Simulation summary

Measurements on CaO (phase not stated) find a smallest direct gap of 6.88 eV (2 K, at X). According to TASK, CaO in P63/mmc has a theoretical smallest direct gap of 5.097 eV.
At the r²SCAN level, MgSnO3 in #167 shows a theoretical smallest direct gap of 3.025 eV.
According to rev-vdW-DF2, AsN in #12 has a theoretical smallest direct gap of 1.939 eV.
At the BLYP level, Tl2H2I3Br in Fmm2 shows a theoretical smallest direct gap of 2.008 eV.
At the HSE level, stannite-type CuZn2InS4 shows a theoretical smallest direct gap of 2.069 eV.
At the HSE level, FrLiS in Cmcm shows a theoretical smallest direct gap of 2.779 eV.
Experiment gives Ba3Lu4O9 (R3) a band gap of 5.64 eV (powder, diffuse reflectance). According to DFT-LDA, Ba3Lu4O9 in #146 has a theoretical smallest direct gap of 3.281 eV.
At the WC level, Cs2ZnGeTe4 in I-42m (on the lattice of Cs2ZnSnTe4) shows a theoretical smallest direct gap of 1.100 eV.
At the GGA-PBEsol level, ordered Mg0.5Hg0.5S in #122 shows a theoretical smallest direct gap of 1.236 eV.
At the PBEsol0 level, Cu2CdSiSe2Te2 in Fmm2 shows a theoretical smallest direct gap of 1.847 eV.
At the SCAN0 level, Mo3S3Se2Te in #8 (+1.5% (001) biaxial strain, out-of-plane dimension fixed) shows a theoretical smallest direct gap of 2.529 eV.
At the HSE level, KYO2 in #194 shows a theoretical smallest direct gap of 5.754 eV.
At the DD-RSH-CAM level, CaBiS2Br in #12 shows a theoretical smallest direct gap of 3.321 eV.
According to HSE, M-type LuTaO4 in C2/c (-1.5% uniaxial strain along [001]) has a theoretical smallest direct gap of 5.886 eV.
According to HSE, HfTi2SiO8 in #35 (6 GPa) has a theoretical smallest direct gap of 3.438 eV.
When BeO (P63mc) is measured, the band gap is 10.59 eV (ground-state structure, not zinc-blende; at Γ). According to MS-B86bl, BeO in #87 has a theoretical smallest direct gap of 7.030 eV.
Measurements on In0.8Ga0.2Sb (alloy, F-43m) find a band gap of 0.23 eV (polycrystal, 300 K, electrical and optical). According to sX-LDA, ordered In0.8Ga0.2Sb in #44 (remark: doubtful: the gap is so narrow that the bands may be crossed or inverted) has a theoretical smallest direct gap of 0.016 eV.
According to r2SCAN0, ordered Cd0.25Zn0.75S0.75Se0.25 in #25 has a theoretical smallest direct gap of 3.606 eV.
As measured, GaP (P63mc) has a band gap of 2.19 eV (nanostructure, film, 10 K, photoluminescence excitation). According to B3LYP, wurtzite GaP (+3% (11-20) biaxial strain, out-of-plane dimension fixed) has a theoretical smallest direct gap of 2.327 eV.
According to evGW0@r2SCAN, ordered CdSe0.125Te0.875 in #111 has a theoretical smallest direct gap of 1.661 eV.
According to HSE, SrMgHgN2 in #107 has a theoretical smallest direct gap of 1.590 eV and a hole mass (harmonic mean over directions) of 0.598 m_e.
At the evGW0@r2SCAN level, KMg4Sb3 in R-3m (+2% biaxial strain in the (0001) plane) shows a theoretical smallest direct gap of 1.583 eV.
At the mBJ level, ordered BeS0.5Te0.5 in #122 (biaxial ε∥ = +3.6%, (001) plane) shows a theoretical smallest direct gap of 2.695 eV.
Measurements on Al0.25In0.75P (alloy, P63mc) find a band gap of 2.05 eV (nanostructure, 300 K, cathodoluminescence). According to MGGAC, ordered Al0.25In0.75P in #215 ([111] axis strained uniaxially by -3%) has a theoretical smallest direct gap of 2.131 eV.